{"formula": "CdZnTe₂", "sg": "Pmc2₁, #26", "xc": "r²SCAN", "remark": "without LO-TO splitting", "highest-frequency Γ mode without LO–TO splitting [1/cm]": 176}
{"formula": "SrVF₆", "sg": "R3̄m, #166", "case": "lattice fixed to that of BaVF₆", "xc": "r²SCAN", "remark": "without LO-TO splitting", "highest-frequency Γ mode without LO–TO splitting [1/cm]": 606}
{"formula": "Sc₂CuGa₃", "sg": "P3m1, #156", "xc": "r²SCAN", "remark": "without LO-TO splitting", "highest-frequency Γ mode without LO–TO splitting [1/cm]": 267}
{"formula": "MgScIrSn", "sg": "F-43m", "xc": "MACE-MPA-0 (machine-learned potential)", "remark": "without LO-TO splitting", "highest-frequency Γ mode without LO–TO splitting [1/cm]": 297}
{"formula": "BaPdZnAs₂", "sg": "I4̄m2, #119", "xc": "PBEsol", "remark": "without LO-TO splitting", "highest-frequency Γ mode without LO–TO splitting [1/cm]": 186}
{"formula": "rock-salt ZrN", "case": "biaxially strained by -2.4% in the (111) plane", "xc": "r²SCAN", "remark": "without LO-TO splitting", "highest-frequency Γ mode without LO–TO splitting [1/cm]": 515}
{"formula": "Y₂In", "sg": "P6₃/mmc, #194", "case": "ε_[11̄00] = -1.2%, uniaxial", "xc": "HSE06", "remark": "without LO-TO splitting", "highest-frequency Γ mode without LO–TO splitting [1/cm]": 172}
{"formula": "MgPt₆Al", "sg": "P4/mmm, #123", "xc": "PBEsol", "remark": "without LO-TO splitting", "highest-frequency Γ mode without LO–TO splitting [1/cm]": 298}
{"formula": "Ag2InGaSe4", "sg": "I-4", "xc": "PBEsol", "remark": "without LO-TO splitting", "highest-frequency Γ mode without LO–TO splitting [1/cm]": 233}
{"formula": "MgLaNi₂P₂", "sg": "P3̄m1, #164", "xc": "HSEsol", "remark": "without LO-TO splitting", "highest-frequency Γ mode without LO–TO splitting [1/cm]": 334}
{"formula": "CsRbAu2O4", "sg": "Amm2", "case": "at 2 GPa", "xc": "HSE06", "remark": "without LO-TO splitting", "highest-frequency Γ mode without LO–TO splitting [1/cm]": 642}
{"formula": "CaHfO3", "sg": "R-3c", "xc": "PBEsol", "remark": "without LO-TO splitting", "highest-frequency Γ mode without LO–TO splitting [1/cm]": 815}
{"formula": "YSi₂", "sg": "I4/mmm, #139", "xc": "HSE06", "remark": "without LO-TO splitting", "highest-frequency Γ mode without LO–TO splitting [1/cm]": 524}
{"formula": "trigonal BaSi2", "sg": "P-3m1", "case": "+3.6% shear strain between [0001] and [1-100]", "xc": "HSE06", "remark": "without LO-TO splitting", "highest-frequency Γ mode without LO–TO splitting [1/cm]": 419, "measured": "BaSi2 (orthorhombic, Pnma): highest zone-centre phonon = 486 cm⁻¹ (film, Raman microscopy)"}
{"formula": "CuAlO₂", "sg": "I4̄2d, #122", "xc": "MACE-MPA-0 (machine-learned potential)", "remark": "without LO-TO splitting", "highest-frequency Γ mode without LO–TO splitting [1/cm]": 749, "measured": "CuAlO2 (delafossite, R-3m): highest zone-centre phonon = 767 cm⁻¹ (powder, Raman spectroscopy)"}
{"formula": "SrPbF₆", "sg": "R3̄, #148", "xc": "r²SCAN", "remark": "without LO-TO splitting", "highest-frequency Γ mode without LO–TO splitting [1/cm]": 520}
{"formula": "InCu₂Sn₄", "sg": "R3̄m, #166", "case": "biaxially strained by +2% in the (112̄0) plane", "xc": "r²SCAN", "remark": "without LO-TO splitting", "highest-frequency Γ mode without LO–TO splitting [1/cm]": 153}
{"formula": "K₆O₂Te", "sg": "P3̄1m, #162", "xc": "SevenNet-l3i5 (machine-learned potential)", "remark": "without LO-TO splitting", "highest-frequency Γ mode without LO–TO splitting [1/cm]": 296}
{"formula": "PbCd₂ZnSe₄", "sg": "Pm, #6", "case": "biaxially strained by -1.2% in the (001) plane", "xc": "r²SCAN", "remark": "without LO-TO splitting", "highest-frequency Γ mode without LO–TO splitting [1/cm]": 212}
{"formula": "FeNiP", "sg": "P4/nmm, #129", "xc": "r²SCAN", "remark": "without LO-TO splitting", "highest-frequency Γ mode without LO–TO splitting [1/cm]": 453}
{"formula": "CoPS", "sg": "Pmn2₁, #31", "case": "uniaxially strained by +2% along [100], zero transverse strain", "xc": "r²SCAN", "remark": "without LO-TO splitting", "highest-frequency Γ mode without LO–TO splitting [1/cm]": 463}
{"formula": "In₂AlGaTe₄", "sg": "I4̄2m, #121", "xc": "HSE06", "remark": "without LO-TO splitting", "highest-frequency Γ mode without LO–TO splitting [1/cm]": 319}
{"formula": "Ba2PdAuP2", "sg": "P-6m2", "case": "at 6 GPa", "xc": "rev-vdW-DF2", "remark": "without LO-TO splitting", "highest-frequency Γ mode without LO–TO splitting [1/cm]": 288}
{"formula": "Y4RuCo", "sg": "I422", "xc": "r²SCAN", "remark": "without LO-TO splitting", "highest-frequency Γ mode without LO–TO splitting [1/cm]": 182}
{"formula": "Ag₅Pt", "sg": "Cmmm, #65", "xc": "r²SCAN", "remark": "without LO-TO splitting", "highest-frequency Γ mode without LO–TO splitting [1/cm]": 172}
{"formula": "Hf₄CB₃", "sg": "Pm3̄m, #221", "xc": "PBEsol", "remark": "without LO-TO splitting", "highest-frequency Γ mode without LO–TO splitting [1/cm]": 588}
{"formula": "paraguanajuatite (Bi₂Se₃)", "case": "ε_[0001] = -1.5%, uniaxial", "xc": "r2SCAN+D3(BJ)", "remark": "without LO-TO splitting", "highest-frequency Γ mode without LO–TO splitting [1/cm]": 183, "measured": "unstrained Bi2Se3 (rhombohedral, R-3m): highest zone-centre phonon = 174 cm⁻¹ (Raman spectroscopy)"}
{"formula": "Ti2NbSi2", "sg": "P4/mbm", "xc": "PET-OMat-S (machine-learned potential)", "remark": "without LO-TO splitting", "highest-frequency Γ mode without LO–TO splitting [1/cm]": 460}
{"formula": "Cu2AlGaTe4", "sg": "I-4", "xc": "r²SCAN", "remark": "without LO-TO splitting", "highest-frequency Γ mode without LO–TO splitting [1/cm]": 303}
{"formula": "Ti₂VWN₂", "sg": "P4mm, #99", "xc": "PBEsol", "remark": "without LO-TO splitting", "highest-frequency Γ mode without LO–TO splitting [1/cm]": 566}
{"formula": "HfPb₂GeO₈", "sg": "Pmmm, #47", "xc": "PET-MAD-S 1.6 (machine-learned potential)", "remark": "without LO-TO splitting", "highest-frequency Γ mode without LO–TO splitting [1/cm]": 784}
{"formula": "TaCuSn", "sg": "P6₃/mmc, #194", "xc": "r²SCAN", "remark": "without LO-TO splitting", "highest-frequency Γ mode without LO–TO splitting [1/cm]": 204}